Calculated properties

Within LDA, monoclinic K₂NaSc₃Se₆ (space group Cm) (remark: doubtful: it includes the strain energy of another functional's geometry) is found to have a formation energy per atom of -1.62 eV atom⁻¹.
cubic Ni₆In₂N (space group Fm3̄m) was studied in r2SCAN, where its electron-phonon coupling constant λ equals 0.165 and its mean free path of electrons at 300 K equals 11.17 nm.
Within HSE06, orthorhombic ordered CsAuSe₁.₅S₀.₅ (space group Amm2) is found to have a mean atomic volume of 32.7 Å³/atom.
Within r2SCAN+rVV10, monoclinic TaGaOCl₄ (space group C2) is found to have a formation energy per atom of -1.72 eV atom⁻¹.
Within PBEsol, YSc2InN4 (space group I4/mmm) is found to have a calculated direct gap E_g,dir of 0.611 eV.
Within r2SCAN, tetragonal Rb₂HgF₅ (space group P4/mmm) is found to have a calculated band-gap energy of 0.00 eV.
Within LDA, Ti4AlAsN2 (space group P-6m2) is found to have a N(E) within ~0.2 eV of E_F of 0.456 states/eV per atom.
Within PBEsol, rhombohedral LaPdZn₂ (space group R3m) is found to have a mean atomic volume of 20.5 Å³/atom.
monoclinic Ba₂CaGeTe₄ (space group P2/m) was studied in r2SCAN (remark: doubtful), where its m_e* equals 0.43 m_0.
tetragonal ordered Mg₀.₂₅Hg₀.₅Zn₀.₂₅Te (space group I4̄2m) was studied in HSE06, where its max. Γ phonon freq. (computed cell) equals 242.8 cm^-1.
As measured, unstrained TiRh3 (Pm-3m) has a density of 10.51 g/cm³. L12 TiRh₃ (-3% uniaxial strain along [001]) was studied in r2SCAN, where its density equals 10.72 g cm⁻³, its mean nearest-neighbour distance equals 2.676 Å, its minimum first-shell coordination distance d_min of Ti equals 2.676 Å, its longest Ti bond length in the first coordination shell equals 2.730 Å and its average lateral strain equals 1.058 %.
Within PBEsol, monoclinic KGeH₃ (space group P2₁/m) is found to have a m_e* of 0.80 m_0.
rhombohedral KScSe₂ (space group R3̄m) was studied in HSE06+BSE, where its lowest direct exciton binding energy equals 0.409 eV.
Within PBEsol, HfZr2TiO8 (space group Cmm2) is found to have a mean atomic volume of 12.0 Å³/atom.
Within PBEsol, trigonal PdAuAgSn₂ (space group P3m1) is found to have a bulk modulus K of 103 GPa.
monoclinic Sc₂SiGeO₇ (space group Cm) (-1.5% biaxial strain in the (001) plane) was studied in HSE06, where its calculated direct gap E_g,dir equals 6.702 eV.
YGaF6 (space group Fm-3m) was studied in SevenNet-0 (machine-learned potential), where its shear modulus (VRH average) equals 36.70 GPa, its E_Hill equals 97.32 GPa, its single-crystal elastic constant C11 equals 218.0 GPa, its single-crystal elastic constant C12 equals 30.61 GPa, its single-crystal elastic constant C44 equals 17.23 GPa and its Poisson's ratio from the Hill-averaged bulk and shear moduli equals 0.326.
In experiments on unstrained ZrB2 (P6/mmm), the volume is 10.18 Å³/atom (diffraction). Within SCAN, AlB2-type ZrB₂ (space group P6/mmm) (-1% biaxial strain in the (10-10) plane) is found to have a mean atomic volume of 10.1 Å³/atom.
Within PBEsol, trigonal Li₃Y₂ScS₃Te₃ (space group P31m) (remark: doubtful) is found to have a m_e* of 1.05 m_0.
Pb2OFI (space group Cmme) was studied in HSEsol, where its calculated band-gap energy equals 2.92 eV.
CsSrH2F (space group P4/mmm) (+3% biaxial strain in the (001) plane) was studied in r2SCAN, where its lattice strain Δd/d_0 of the (001) planes equals -0.749 %.
Within r2SCAN+D3(BJ)-ATM, tetragonal Cd₂GeSe₄ (space group I4̄2m) is found to have an average high-frequency dielectric constant of 6.142 and a mean long-wavelength refractive index of 2.478.
orthorhombic TiTaB₂ (space group Amm2) was studied in PBEsol, where its formation energy per atom equals -0.91 eV atom⁻¹.
rhombohedral ordered GaSe₀.₅S₀.₅ (space group R3m) (+1% biaxial strain in the (0001) plane) was studied in r2SCAN+D3(BJ), where its cell length a equals 3.702 Å, its c-axis lattice parameter equals 23.47 Å, its density equals 4.479 g cm⁻³, its mean nearest-neighbour distance equals 2.401 Å, its minimum first-shell coordination distance d_min of Se equals 2.440 Å and its longest Se bond length in the first coordination shell equals 2.440 Å.